Calculated properties

| formula | symmetry | case | functional | remark | result | experiment |
|---|---|---|---|---|---|---|
| lutetium gallium aluminum nitride Lu₃Ga₂Al₂N₇ | No. 160 | - | PBEsol | - | volume 10.7 Å³/atom | - |
| TaCo | Pm-3m | -1% biaxial strain in the (001) plane | HSE06 | not the ground state; doubtful | volume 14.5 Å³/atom | - |
| PuCd3 | Pm-3m | - | r2SCAN | not the ground state | formation energy -0.09 eV/atom | - |
| Na₄O₅Se | No. 79 | keeping the Na₄TeO₅ lattice | HSE06 | - | mean distance to the nearest neighbour 1.971 Å; mean distance from the Se site to its 5 nearest neighbours 1.753 Å | - |
| AsBMnO | No. 26 | under 6 GPa pressure | HSE12 | - | magnetic moment 0.01 μB/atom | - |
| Al₂BaIn₂SrTe₈ | No. 89 | - | r2SCAN | - | lattice constant a 8.570 Å; lattice constant c 7.053 Å; density 4.902 g/cm³; mean distance to the nearest neighbour 2.806 Å | - |
| Pb2Cd4Se3Te3 | Cm | at 4.5 GPa | PBEsol | - | hole mass (harmonic mean over directions) 0.592 m_e | - |
| CS2 | Cmce | at 1.5 GPa | MS1 | doubtful | hole mass (harmonic mean over directions) 1.115 m_e | - |
| Ni₂SiO₄ (nickel orthosilicate) | No. 227 | - | r2SCAN | - | magnetic moment 0.57 μB/atom | - |
| MnRu4Pb3 | I4/mmm | -0.8% biaxial strain in the (001) plane | PBEsol | - | magnetic moment 0.00 μB/atom | - |
| intermetallic Co₃Pd₅ | No. 10 | - | PBEsol | not the ground state | formation energy 0.16 eV/atom | - |
| HgSeSi | No. 11 | - | r2SCAN | - | volume 23.8 Å³/atom | - |
| TaPtCoZn | F-43m | - | BLYP | not the ground state | density of states within about 0.2 eV of the Fermi level 0.837 states/eV per atom; mean Fermi velocity 2.566 10⁵ m/s; spin polarisation near the Fermi level -18.20 %; largest spin moment on one atom 1.138 μB | - |
| Ga4SnSb2Te | Fmm2 | +1.6% biaxial strain in the (001) plane | PBEsol | - | volume 29.6 Å³/atom | - |
| Mn3Pd4 | C2/m | - | r2SCAN | not the ground state | magnetic moment 1.96 μB/atom | - |
| Au5Pt | P-62m | - | HSE06 | - | calculated band gap 0.00 eV | - |
| F₂HNa | No. 166 | - | r2SCAN | - | volume 11.4 Å³/atom | volume 11.98 Å³/atom (diffraction) |
| Pt3CoGe4 | Pm | - | r2SCAN | - | density of states within about 0.2 eV of the Fermi level 0.319 states/eV per atom; shear modulus (Hill average) 71.27 GPa; Young's modulus (Hill average) 187.0 GPa; Poisson's ratio (Hill average) 0.312; longitudinal speed of sound in a polycrystal 4.558 km/s; transverse speed of sound in a polycrystal 2.384 km/s | - |
| YFe2C6 | P6/mmm | on the lattice of YFe2O6 | LDA | - | magnetic moment 0.37 μB/atom | - |
| Mg4Au3Al | R-3m | - | PBEsol | - | formation energy -0.45 eV/atom | - |
| Hf2Ta3Al6 | Cmmm | - | MN12-L | - | density of states within about 0.4 eV of the Fermi level 0.474 states/eV per atom | - |
| AsCs₂SbSr₂ | No. 99 | - | HSE06 | - | electron effective mass 0.23 m_e | - |
| As₂Sn₂Te₅ | No. 164 | (0001) in-plane biaxial strain of -1% | r²SCAN+rVV10 | - | calculated band gap 0.20 eV | - |
| fcc silver | - | (111) in-plane biaxial strain of -1.5% | LDA | - | density of states within about 0.2 eV of the Fermi level 0.252 states/eV per atom; mean Fermi velocity 14.56 10⁵ m/s | - |